Simulation summary

| Crystal | Space group | measured | Method | Result |
|---|---|---|---|---|
| Mn₂Y₂B₂C | C2/m, #12 | - | DFT-r2SCAN | on-site magnetic moment m_Mn 1.62 μB; on-site magnetic moment m_B -0.15 μB; on-site magnetic moment m_C -0.17 μB |
| TcKH₂F₈ | P1̄, #2 | - | r2SCAN+rVV10 | on-site magnetic moment m_Tc 1.06 μB |
| CaInVF6 | P312 | - | r2SCAN+U | on-site magnetic moment m_V 1.55 μB |
| CoTiGe | Pnma, #62 | - | DFT-r2SCAN | on-site magnetic moment m_Co 0.91 μB |
| Y4Fe3IrSi4 | P-4m2 | - | DFT-r2SCAN | on-site magnetic moment m_Ir 0.04 μB |
| Y2CuGe4O12 | P-1 | - | DFT-r2SCAN | on-site magnetic moment m_Cu 0.71 μB |
| Re₃CoLa₅O₁₆ | P1̄, #2 | - | r2SCAN+U | on-site magnetic moment m_Co 2.58 μB |
| NaPbCd2Cl8 | P2/m | - | r2SCAN+rVV10 | on-site magnetic moment m_Pb 0.14 μB |
| double perovskite ReFeCa₂O₆ | - | ordered moment = 4 μB (monoclinic double perovskite, low-temperature phase 1, for Fe, 2 K, neutron powder diffraction), ordered moment = -0.81 μB (monoclinic double perovskite, low-temperature phase 1, for Re, 2 K, neutron powder diffraction) | r2SCAN+U | on-site magnetic moment m_Fe 3.44 μB; on-site magnetic moment m_Re -0.43 μB |
| NpScCsS₅ | Cmcm, #63 | - | r2SCAN+rVV10 | on-site magnetic moment m_Np 2.94 μB |
| Ru₅CoNb₄ | C2/m, #12 | - | DFT-r2SCAN | on-site magnetic moment m_Co 1.70 μB |
| ZnAu₆Mn₂ | P4₂/mnm, #136 | - | DFT-r2SCAN | on-site magnetic moment m_Mn 4.23 μB |
| Ag₃GdCl₆ | C2, #5 | - | r2SCAN+rVV10 | on-site magnetic moment m_Gd 6.94 μB |
| GaCu₂La | P6₃/mmc, #194 | - | DFT-r2SCAN | on-site magnetic moment m_La 0.06 μB |
| Ga₃NbTi₄ | I4/mcm, #140 | - | DFT-r2SCAN | on-site magnetic moment m_Ti 0.55 μB; on-site magnetic moment m_Nb -0.11 μB |
| Na₈CmSi₆O₁₈ | R3̄m, #166 | - | DFT-r2SCAN | magnetic moment per Cm site 5.70 μB |
| VCrFrF₆ | Imma, #74 | - | r2SCAN+U | on-site magnetic moment m_Cr 2.51 μB; on-site magnetic moment m_V 2.20 μB |
| V5MoFe4 | P4/mmm | - | DFT-r2SCAN | on-site magnetic moment m_Mo 0.41 μB |
| IrLi₃F₇ | Cm, #8 | - | DFT-r2SCAN | on-site magnetic moment m_Ir 0.51 μB |
| PtFe₄Ti₅ | P4/mmm, #123 | - | DFT-r2SCAN | on-site magnetic moment m_Pt 0.05 μB |
| FeMn₂CaSr₃O₁₀ | I4mm, #107 | - | r2SCAN+U | on-site magnetic moment m_Fe 3.38 μB |
| Al₂MnMo₃C₂ | P3m1, #156 | - | DFT-r2SCAN | on-site magnetic moment m_Mn 2.31 μB |
| ScCuTlF₆ | C2, #5 | - | r2SCAN+U | on-site magnetic moment m_Cu 0.81 μB |
| U₂ZnRb₂S₆ | C2/m, #12 | - | r2SCAN+rVV10 | on-site magnetic moment m_U 1.91 μB |